According to DFT (r2SCAN), monoclinic Ge1 K1 Se3 (#9) has a theoretical band gap of 1.95 eV.
At the r2SCAN+rVV10 level, orthorhombic Au1 Hg2 Rh3 Y2 (#47) shows a net moment of 0.00 μB per atom.
At the DFT (r2SCAN) level, monoclinic Li2 N5 Ti2 V1 (#9) shows an energy of formation of -1.34 eV per atom.
At the r2SCAN+rVV10 level, IrMoO5 (P21/c) shows a volume of 11.0 Å³ per atom.
At the r2SCAN+rVV10 level, the (100) facet of orthorhombic Bi1 In1 Sn2 (#59) shows a surface energy of 0.60 J/m².
At the DFT (r2SCAN) level, orthorhombic La1 N3 Si2 (#62) (non-spin-polarized) shows a theoretical least direct gap of 2.01 eV.
According to HSE06+D3, triclinic Ni1 O15 Te7 (#1) has a net moment of 0.09 μB per atom.
At the G₀W₀@HSE06 with spin-orbit coupling level, SrPbSn (P2/m) (start: HSE06) shows a margin of the class by G0W0 of 0.79 eV, an inversion energy by G0W0 (negative if inverted) of -1.51 eV and a lasting inversion energy by G0W0 of -0.79 eV.
According to r2SCAN+U, the (101) facet of orthorhombic Cs1 Fe1 O2 (#62) (remark: may be polar) has a surface energy of 0.76 J/m².
According to DFT (r2SCAN), rhombohedral ordered Ba0.6Ca0.4O (#166) has an energy of formation of -2.85 eV per atom.
At the DFT (r2SCAN) level, orthorhombic B1 Ir5 Ru1 Sc1 Sn1 (#44) shows an energy of formation of -0.44 eV per atom.
According to DFT (r2SCAN), rhombohedral Co1 Fe1 Ge2 (#160) has a density of 7.03 g/cm³, an energy above competing phases of 87 meV/atom, a cohesive energy of 4.32 eV/atom and a states at Fermi level of 0.26 per eV per atom.
According to DFT (r2SCAN), Sr4ScO5 (P-3m1) has an energy of formation of -2.98 eV per atom.
According to r2SCAN+U, monoclinic Cd1 Ho1 Mn1 O6 Sc1 (#7) (remark: 4f moments left out) has a largest atomic moment of 2.60 μB, a magnetisation of 0.00 T and a lead of parallel spins over the best other order of -3 meV per magnetic atom.
At the DFT (r2SCAN) level, Y2AgCuO4 (P2/c) shows a density of 5.68 g/cm³, an energy above competing phases of 109 meV/atom and a cohesive energy of 5.80 eV/atom.
According to r2SCAN+U, triclinic Li2 O6 Ru1 W1 (#1) has a volume of 10.5 Å³ per atom.
At the r2SCAN+DMFT at 600 K with a fixed double counting, paramagnetic level, cubic cobalt monogermanide (double counting: fixed, bands: r2scan, kelvin: 600) shows a paramagnet's gap by DMFT of 0.0 eV, a mass enhancement by DMFT of 1.39, an electronic heat capacity coefficient γ by DMFT, per formula unit of 1.7 mJ/(mol K²), a paramagnet's largest lasting local moment along one axis by DMFT of 0.12 μB and a largest instantaneous local moment along one axis by DMFT of 1.36 μB. When CoGe (P213) is measured, the band gap is 0 eV (metallic, no gap).
At the DFT-PBEsol level, orthorhombic Fe1 Ge2 Lu1 (#63) shows a density of 9.23 g/cm³ and a states at Fermi level of 0.61 per eV per atom.
According to r2SCAN+rVV10, orthorhombic Bi2 Se6 Te1 (#62) has a density of 6.57 g/cm³, an energy above competing phases of 26 meV/atom and a cohesive energy of 2.87 eV/atom.
At the DFT-PBEsol level, the (111) facet of κ-Fe3AlC shows a surface energy of 2.78 J/m².
According to DFT (r2SCAN), tetragonal Cu1 O1 Sc1 (#129) has a density of 4.84 g/cm³, an energy above competing phases of 224 meV/atom, a cohesive energy of 5.61 eV/atom and a states at Fermi level of 0.12 per eV per atom.
According to DFT (r2SCAN), NaZn2 (Fd-3m) has a density of 4.70 g/cm³, a cohesive energy of 1.38 eV/atom and a states at Fermi level of 0.225 per eV per atom.
According to r2SCAN+rVV10, orthorhombic As1 F1 Te1 (#36) has a density of 5.38 g/cm³, an energy above competing phases of 127 meV/atom and a cohesive energy of 3.05 eV/atom.
At the r2SCAN+rVV10 level, SiB2CS2 (P3m1) shows a volume of 12.6 Å³ per atom.